r²SCAN gives Mo an electronic DOS in a window of about ±0.2 eV centered on the Fermi energy of 0.551 states/eV per atom, a Fermi velocity averaged over the Fermi surface of 8.593 10⁵ m/s, an isotropically averaged Drude plasma energy of 8.718 eV and a directionally averaged resistivity–mean free path product of 6.144 10⁻¹⁶ Ω m². In the lab, it shows a plasma energy of 7.46 eV (Drude fit by eye to infrared optical constants). In the lab, Mo (Im-3m) shows a product of resistivity and mean free path of 7.7 10⁻¹⁶ Ω m² (film, 295 K, by Fuchs' model, Fuchs-Sondheimer fit of resistivity against thickness).
PET-OMat-S+D3(BJ) (machine-learned potential) predicts that the barium copper sulfide BaCu<sub>2</sub>S<sub>2</sub> (I4/mmm) (+2% biaxial strain parallel to (001)) has a cell volume per atom of 18.8 Å³/atom. Experiment gives unstrained BaCu2S2 (Pnma) a volume of 19.51 Å³/atom (diffraction).